With r²SCAN, we obtain for LuFe2O4 (No. 166) a net spin moment of 0.00 Bohr magnetons per atom. Measurements on it find a net moment of 0.414 μB/atom (a saturated moment, from the magnetisation). With GGA-PBE, we obtain for Li2SnF6 (P-31m) a net spin moment of 0.00 Bohr magnetons per atom. Calculations on YbLuMg2 (No. 225) with r²SCAN yield a net spin moment of 0.00 Bohr magnetons per atom. With GGA-PBE, we obtain for V7Ga (No. 229) a net spin moment of 0.00 Bohr magnetons per atom. With r2SCAN+rVV10, we obtain for Ta4C3O2 (R-3m) a net spin moment of 0.00 Bohr magnetons per atom. With r²SCAN, we obtain for TlSbSe2 (No. 11) a net spin moment of 0.00 Bohr magnetons per atom. Calculations on BaAc2Cu2O6 (No. 139) with r²SCAN yield a net spin moment of 0.00 Bohr magnetons per atom. Calculations on CaAuSb (No. 186) with r2SCAN+rVV10 yield a net spin moment of 0.00 Bohr magnetons per atom. With r²SCAN, we obtain for K4AsI (I41/amd) a net spin moment of 0.00 Bohr magnetons per atom. With r²SCAN, we obtain for Ag2RuO4 (No. 227) a net spin moment of 0.00 Bohr magnetons per atom. With r²SCAN, we obtain for RbWF4 (No. 127) a net spin moment of 0.00 Bohr magnetons per atom. With r2SCAN+rVV10, we obtain for EuInBS3 (No. 174) a net spin moment of 1.17 Bohr magnetons per atom. Calculations on ScVC2 (P-6m2) with r²SCAN yield a net spin moment of 0.00 Bohr magnetons per atom. With r²SCAN, we obtain for Ta2Co2NiSi (Ama2) a net spin moment of 0.14 Bohr magnetons per atom. Calculations on RbCr2F6 (No. 5) with r²SCAN (remark: the magnetic order is undecided) yield a net spin moment of 0.00 Bohr magnetons per atom. With r2SCAN+rVV10, we obtain for NbTe2Br6 (No. 2) a net spin moment of 0.00 Bohr magnetons per atom. Calculations on TeO2 (No. 14) with r²SCAN yield a net spin moment of 0.00 Bohr magnetons per atom. Calculations on RbPt2Ge2 (No. 139) with r²SCAN yield a net spin moment of 0.00 Bohr magnetons per atom. With GGA-PBEsol, we obtain for Ti6RhGe (No. 210) a net spin moment of 0.00 Bohr magnetons per atom. Calculations on N2S3O2 (No. 4) with r2SCAN+rVV10 yield a net spin moment of 0.00 Bohr magnetons per atom. Calculations on Cs5BiCrO3 (No. 11) with r²SCAN yield a net spin moment of 0.00 Bohr magnetons per atom. With GGA-PBE, we obtain for Tm3Mg (No. 225) (remark: 4f moments left out) a net spin moment of 0.00 Bohr magnetons per atom. Calculations on NiMnO3 (No. 161) with r²SCAN yield a net spin moment of 0.20 Bohr magnetons per atom. In the lab, NiMnO3 (R-3) shows a saturation moment per atom of 0.152 μB (0 K). Calculations on KLiF2 (P4/nmm) with r²SCAN yield a net spin moment of 0.00 Bohr magnetons per atom.